Computed values

Compound  Space group  Functional  Average volume per atom [A^3/atom]  expt.
Ba2CaF6  P-3m1  DFT-r2SCAN  17.7  -
CsSi4(SeH)3Se7  P1  r2SCAN+rVV10  28.2  -
Ca2VN3  P-1  r2SCAN+rVV10  13.9  Ca2VN3 (C2/c): volume 14.09 Å³/atom (293 K, diffraction)
BaCu2SnS4  P3121  DFT-r2SCAN  23.2  -
InPb  P4/nmm  r2SCAN+rVV10  28.2  -
Th3SnN  Pm-3m  DFT-r2SCAN  24.9  -
CaRuSn  P4/nmm  r2SCAN+rVV10  23.4  -
CdSb2Br2  P-3m1  rev-vdW-DF2  32.2  -
Mo3Re  Pm-3n  DFT-r2SCAN  15.6  -
Ti2RhIr  P4/mmm  DFT-r2SCAN  14.8  -
MgBe2P2  P-3m1  r2SCAN+rVV10  14.2  -
SrGa3  I41/amd  r2SCAN+rVV10  22.1  -